| crystal | symmetry | case | experiment | functional | remark | result |
|---|---|---|---|---|---|---|
| MnAlH6 | R-3 | - | - | HSE06 | doubtful: it relaxed to a cell whose proportions differ from the given one's by over 8% | heat of formation 0.13 eV per atom |
| InPd₆Ta | P4/mmm, no. 123 | - | - | PBEsol | - | density of states within about 0.2 eV of the Fermi energy 0.122 states/eV per atom; Voigt–Reuss–Hill shear modulus 89.50 GPa; modulus of elasticity (Hill average) 233.4 GPa; c11 292.4 GPa; c12 157.1 GPa; c13 152.3 GPa |
| AgGePSe | R3m, no. 160 | - | - | PET-OMat-S (machine-learned potential) | without LO-TO splitting | highest Γ-point phonon frequency 320 cm^-1 |
| Ca₂Rb₂AsSb | P4mm, no. 99 | - | - | PBEsol | - | lowest zone-centre optic mode frequency (negative when imaginary) 41.51 cm^-1; mean electronic dielectric constant ε∞ 6.155; average lattice thermal conductivity at 300 K 1.086 W m-1 K-1; phonon thermal conductivity κph in the plane normal to c at 300 K 1.325 W m-1 K-1; lattice thermal conductivity κL along c at 300 K 0.609 W m-1 K-1; isotropic average of the lattice thermal conductivity tensor at 300 K in the absence of isotopic disorder 1.099 W m-1 K-1 |
| WOCl₄ | I4, no. 79 | -1% (001) biaxial strain | unstrained WOCl4 (I4): volume = 23.94 Å³/atom (diffraction) | rVV10 | - | volume per atom 22.8 A^3/atom |
| Nb₂BaO₆ | Pbam, no. 55 | - | - | HISS | - | θD^el 478.8 K |
| PbSiO₃ | Pm3̄m, no. 221 | -4.5% biaxial (001) strain at constant perpendicular cell length | unstrained PbSiO3 (monoclinic): refractive index = 1.961 (at 589 nm, single value) | r2SCAN | - | lowest zone-centre optic mode frequency (negative when imaginary) 150.1 cm^-1; mean electronic dielectric constant ε∞ 5.479; direction-averaged n(0) 2.341 |
| MgTiF6 | Fm-3m | - | - | PBEsol | - | bulk modulus B 81 GPa |
| AlGaB₂N₄ | Pm, no. 6 | -1.5% (010) biaxial strain | - | r2SCAN-L | - | energy relative to the unstrained structure 8.225 meV per atom; mean biaxial stress (tension positive) -10.34 GPa |
| Mn₃Mo₂Si | R3̄m, no. 166 | - | - | r2SCAN | - | density 8.380 g/cm^3; ⟨dNN⟩ 2.512 angstrom; unit-cell edge length a 4.745 angstrom; c lattice constant 11.73 angstrom; ⟨d⟩ from the Mo site to its 16 NNs 2.822 angstrom |
| Cs2NaLiSe2 | P-4m2 | - | - | PBEsol | - | volume per atom 30.6 A^3/atom |
| Zn₂HgPbS₄ | R3m, no. 160 | - | - | LDA | without LO-TO splitting | highest Γ-point phonon frequency 334 cm^-1 |
| Ga₄HgP₄Se | R3m, no. 160 | - | - | AM05 | doubtful: it includes the strain energy of another functional's geometry | heat of formation -0.36 eV per atom |
| AlZnScO₄ | R3m, no. 160 | uniaxially strained by -3.6% along [0001] | - | PBE0 | - | calculated minimum direct energy gap 5.954 eV |
| WNb₂Ta₃ | Cmmm, no. 65 | - | - | PBEsol | - | volume per atom 17.2 A^3/atom |
| Rh₃P₃I₅Cl | P31m, no. 157 | - | - | MACE-MPA-0+D3(BJ) (machine-learned potential) | - | bulk modulus B 40 GPa |